| compound | space group | theory | remark | result | experiment |
|---|---|---|---|---|---|
| tetragonal BaPdInSi2 | I4mm | SevenNet-l3i5 (machine-learned potential) | - | elastic modulus C44 21.59 GPa; isotropic Poisson ratio (VRH) 0.348; speed of sound (longitudinal, polycrystalline) 3.815 km s⁻¹; transverse wave speed c_T in a polycrystalline solid 1.842 km s⁻¹; Debye temperature Θ_D from the average sound velocity 218.3 K | - |
| tetragonal TaAu3Al2 | P4/mmm | SevenNet-0 (machine-learned potential) | - | elastic modulus C44 3.21 GPa; isotropic Poisson ratio (VRH) 0.474; speed of sound (longitudinal, polycrystalline) 3.264 km s⁻¹; transverse wave speed c_T in a polycrystalline solid 0.721 km s⁻¹; Debye temperature Θ_D from the average sound velocity 94.99 K | - |
| tetragonal Zr3ScCd4 | I4mm | MACE-MPA-0 (machine-learned potential) | - | elastic modulus C44 42.14 GPa; isotropic Poisson ratio (VRH) 0.298; speed of sound (longitudinal, polycrystalline) 3.764 km s⁻¹; transverse wave speed c_T in a polycrystalline solid 2.020 km s⁻¹; Debye temperature Θ_D from the average sound velocity 238.6 K | - |
| tetragonal MgLaAuGe2 | I-4m2 | PET-MAD-S 1.6 (machine-learned potential) | - | elastic modulus C44 36.46 GPa; isotropic Poisson ratio (VRH) 0.283; speed of sound (longitudinal, polycrystalline) 4.004 km s⁻¹; transverse wave speed c_T in a polycrystalline solid 2.201 km s⁻¹; Debye temperature Θ_D from the average sound velocity 264.1 K | - |
| MoPt3Cu2 | P4/mmm | PET-MAD-S 1.6 (machine-learned potential) | - | elastic modulus C44 123.6 GPa; isotropic Poisson ratio (VRH) 0.290; speed of sound (longitudinal, polycrystalline) 4.559 km s⁻¹; transverse wave speed c_T in a polycrystalline solid 2.478 km s⁻¹; Debye temperature Θ_D from the average sound velocity 340.8 K | - |
| rhombohedral ScGaCO | R-3m | MACE-MPA-0 (machine-learned potential) | - | elastic modulus C44 68.80 GPa; isotropic Poisson ratio (VRH) 0.296; speed of sound (longitudinal, polycrystalline) 7.617 km s⁻¹; transverse wave speed c_T in a polycrystalline solid 4.098 km s⁻¹; Debye temperature Θ_D from the average sound velocity 595.1 K | - |
| cubic MgYAg2 | Fm-3m | DFT-r2SCAN | - | elastic modulus C44 20.12 GPa; isotropic Poisson ratio (VRH) 0.382; speed of sound (longitudinal, polycrystalline) 3.854 km s⁻¹; transverse wave speed c_T in a polycrystalline solid 1.684 km s⁻¹; Debye temperature Θ_D from the average sound velocity 205.0 K | - |
| trigonal KNaTeCl6 | P312 | PET-OMAD-S (machine-learned potential) | - | elastic modulus C44 4.24 GPa; ω_max(Γ) of the simulation cell 272.2 1/cm; isotropic Poisson ratio (VRH) 0.364; speed of sound (longitudinal, polycrystalline) 2.421 km s⁻¹; transverse wave speed c_T in a polycrystalline solid 1.120 km s⁻¹; Debye temperature Θ_D from the average sound velocity 119.5 K | - |
| tetragonal Nb2MoRu4Ag | P4/mmm | MACE-MPA-0 (machine-learned potential) | - | elastic modulus C44 96.62 GPa; isotropic Poisson ratio (VRH) 0.366; speed of sound (longitudinal, polycrystalline) 5.650 km s⁻¹; transverse wave speed c_T in a polycrystalline solid 2.596 km s⁻¹; Debye temperature Θ_D from the average sound velocity 348.5 K | - |
| trigonal NbTi3Sb2P2 | P3m1 | PET-OMat-S (machine-learned potential) | - | elastic modulus C44 102.6 GPa; isotropic Poisson ratio (VRH) 0.267; speed of sound (longitudinal, polycrystalline) 5.784 km s⁻¹; transverse wave speed c_T in a polycrystalline solid 3.259 km s⁻¹; Debye temperature Θ_D from the average sound velocity 409.1 K | - |
| cubic CoAl2 | Fm-3m | DFT-HSE06 | - | elastic modulus C44 47.30 GPa; isotropic Poisson ratio (VRH) 0.322; speed of sound (longitudinal, polycrystalline) 6.789 km s⁻¹; transverse wave speed c_T in a polycrystalline solid 3.482 km s⁻¹; Debye temperature Θ_D from the average sound velocity 475.5 K | - |
| MgCdZnO3 | P63mc | PET-OMAD-S (machine-learned potential) | - | elastic modulus C44 29.73 GPa; isotropic Poisson ratio (VRH) 0.370; speed of sound (longitudinal, polycrystalline) 5.524 km s⁻¹; transverse wave speed c_T in a polycrystalline solid 2.512 km s⁻¹; Debye temperature Θ_D from the average sound velocity 356.8 K | - |
| TaNb | Fd-3m | DFT (LDA) | - | elastic modulus C44 49.23 GPa; isotropic Poisson ratio (VRH) 0.373; speed of sound (longitudinal, polycrystalline) 4.662 km s⁻¹; transverse wave speed c_T in a polycrystalline solid 2.097 km s⁻¹; Debye temperature Θ_D from the average sound velocity 271.9 K | TaNb (alloy, Im-3m): Debye temperature = 260 K (calorimetric, low-temperature specific heat) |
| tetragonal MgAg2SiS4 | I-42m | PET-OMat-S+D3(BJ) (machine-learned potential) | - | elastic modulus C44 20.26 GPa; isotropic Poisson ratio (VRH) 0.384; speed of sound (longitudinal, polycrystalline) 4.728 km s⁻¹; transverse wave speed c_T in a polycrystalline solid 2.053 km s⁻¹; Debye temperature Θ_D from the average sound velocity 249.6 K | - |
| tetragonal BeInAlTe4 | I-4 | MACE-MPA-0 (machine-learned potential) | - | elastic modulus C44 28.28 GPa; ω_max(Γ) of the simulation cell 451.2 1/cm; isotropic Poisson ratio (VRH) 0.272; speed of sound (longitudinal, polycrystalline) 3.557 km s⁻¹; transverse wave speed c_T in a polycrystalline solid 1.990 km s⁻¹; Debye temperature Θ_D from the average sound velocity 208.3 K | - |
| half-Heusler TiPdGe | - | DFT-HSE06 | - | elastic modulus C44 82.77 GPa; isotropic Poisson ratio (VRH) 0.334; speed of sound (longitudinal, polycrystalline) 5.573 km s⁻¹; transverse wave speed c_T in a polycrystalline solid 2.782 km s⁻¹; Debye temperature Θ_D from the average sound velocity 360.4 K | - |
| rhombohedral ordered In0.2Ga0.8As | R3m | GFN1-xTB (tight binding) | - | elastic modulus C44 22.22 GPa; isotropic Poisson ratio (VRH) 0.305; empirically predicted hardness H_V 3.936 GPa; speed of sound (longitudinal, polycrystalline) 4.202 km s⁻¹; transverse wave speed c_T in a polycrystalline solid 2.226 km s⁻¹; Debye temperature Θ_D from the average sound velocity 255.9 K | - |
| MgCd3Ge8 | R-3m | MACE-MPA-0 (machine-learned potential) | - | elastic modulus C44 4.77 GPa; ω_max(Γ) of the simulation cell 215.3 1/cm; enthalpy of mixing ΔH_mix from the R-3m end members MgGe2 and CdGe2 3.243 meV/atom; isotropic Poisson ratio (VRH) 0.395; speed of sound (longitudinal, polycrystalline) 3.136 km s⁻¹; transverse wave speed c_T in a polycrystalline solid 1.307 km s⁻¹ | - |
| tetragonal MgV2Rh3 | P4/mmm | PET-OMat-S (machine-learned potential) | - | elastic modulus C44 87.14 GPa; isotropic Poisson ratio (VRH) 0.299; speed of sound (longitudinal, polycrystalline) 5.411 km s⁻¹; transverse wave speed c_T in a polycrystalline solid 2.896 km s⁻¹; Debye temperature Θ_D from the average sound velocity 396.5 K | - |
| Pb3ZnSTe3 | R3m | PET-OMAD-S (machine-learned potential) | - | elastic modulus C44 21.79 GPa; isotropic Poisson ratio (VRH) 0.373; speed of sound (longitudinal, polycrystalline) 2.831 km s⁻¹; transverse wave speed c_T in a polycrystalline solid 1.276 km s⁻¹; Debye temperature Θ_D from the average sound velocity 140.2 K | - |
| trigonal SnHfSSe3 | P3m1 | PET-OMat-S+D3(BJ) (machine-learned potential) | - | elastic modulus C44 12.78 GPa; isotropic Poisson ratio (VRH) 0.236 | - |
| trigonal In4Al2AsP5 | P3m1 | PET-MAD-S 1.6 (machine-learned potential) | - | elastic modulus C44 29.64 GPa; isotropic Poisson ratio (VRH) 0.289; empirically predicted hardness H_V 5.015 GPa; speed of sound (longitudinal, polycrystalline) 5.143 km s⁻¹; transverse wave speed c_T in a polycrystalline solid 2.803 km s⁻¹; Debye temperature Θ_D from the average sound velocity 321.3 K | - |
| tetragonal CuAuZnPbSe4 | I-4 | PET-MAD-S 1.6 (machine-learned potential) | - | elastic modulus C44 23.06 GPa; isotropic Poisson ratio (VRH) 0.369; speed of sound (longitudinal, polycrystalline) 3.228 km s⁻¹; transverse wave speed c_T in a polycrystalline solid 1.470 km s⁻¹; Debye temperature Θ_D from the average sound velocity 167.7 K | - |
| tetragonal In4NP2Sb | P-4m2 | SevenNet-l3i5 (machine-learned potential) | - | elastic modulus C44 28.59 GPa; isotropic Poisson ratio (VRH) 0.330; empirically predicted hardness H_V 3.564 GPa; speed of sound (longitudinal, polycrystalline) 4.154 km s⁻¹; transverse wave speed c_T in a polycrystalline solid 2.094 km s⁻¹; Debye temperature Θ_D from the average sound velocity 238.0 K | - |
| trigonal ZrMn2O6 | P-31m | SevenNet-0 (machine-learned potential) | not the ground state | elastic modulus C44 96.86 GPa; isotropic Poisson ratio (VRH) 0.341; speed of sound (longitudinal, polycrystalline) 8.160 km s⁻¹; transverse wave speed c_T in a polycrystalline solid 4.011 km s⁻¹; Debye temperature Θ_D from the average sound velocity 605.3 K | - |
| HfSiC2 | R3m | SevenNet-0 (machine-learned potential) | doubtful: the cell is unstable against strain in DFT | elastic modulus C44 41.27 GPa; isotropic Poisson ratio (VRH) 0.345; speed of sound (longitudinal, polycrystalline) 6.044 km s⁻¹; transverse wave speed c_T in a polycrystalline solid 2.937 km s⁻¹; Debye temperature Θ_D from the average sound velocity 418.4 K | - |
| tetragonal MgTiPt6 | P4/mmm | SevenNet-0 (machine-learned potential) | - | elastic modulus C44 53.58 GPa; isotropic Poisson ratio (VRH) 0.379; speed of sound (longitudinal, polycrystalline) 3.876 km s⁻¹; transverse wave speed c_T in a polycrystalline solid 1.710 km s⁻¹; Debye temperature Θ_D from the average sound velocity 230.3 K | - |
| Mg5PdAl | P4/mmm | PET-MAD-S 1.6 (machine-learned potential) | - | elastic modulus C44 34.80 GPa; isotropic Poisson ratio (VRH) 0.275; speed of sound (longitudinal, polycrystalline) 5.389 km s⁻¹; transverse wave speed c_T in a polycrystalline solid 3.001 km s⁻¹; Debye temperature Θ_D from the average sound velocity 364.6 K | - |
| hexagonal LaCu2Al3 | P6/mmm | PET-OMAD-S (machine-learned potential) | - | elastic modulus C44 59.26 GPa; isotropic Poisson ratio (VRH) 0.236; speed of sound (longitudinal, polycrystalline) 5.386 km s⁻¹; transverse wave speed c_T in a polycrystalline solid 3.167 km s⁻¹; Debye temperature Θ_D from the average sound velocity 405.1 K | - |
| ZrPd2Au | I4/mmm | EAM (force field) | - | elastic modulus C44 48.11 GPa; isotropic Poisson ratio (VRH) 0.425; speed of sound (longitudinal, polycrystalline) 4.010 km s⁻¹; transverse wave speed c_T in a polycrystalline solid 1.446 km s⁻¹; Debye temperature Θ_D from the average sound velocity 187.4 K | - |
| tetragonal MgCoO2 | P4/mmm | MACE-MPA-0 (machine-learned potential) | not the ground state | elastic modulus C44 83.67 GPa; isotropic Poisson ratio (VRH) 0.269; speed of sound (longitudinal, polycrystalline) 7.099 km s⁻¹; transverse wave speed c_T in a polycrystalline solid 3.991 km s⁻¹; Debye temperature Θ_D from the average sound velocity 613.1 K | - |
| Y3Hg2Ga | P4/mmm | PET-OMat-S (machine-learned potential) | - | elastic modulus C44 41.01 GPa; isotropic Poisson ratio (VRH) 0.308; speed of sound (longitudinal, polycrystalline) 3.482 km s⁻¹; transverse wave speed c_T in a polycrystalline solid 1.834 km s⁻¹; Debye temperature Θ_D from the average sound velocity 209.2 K | - |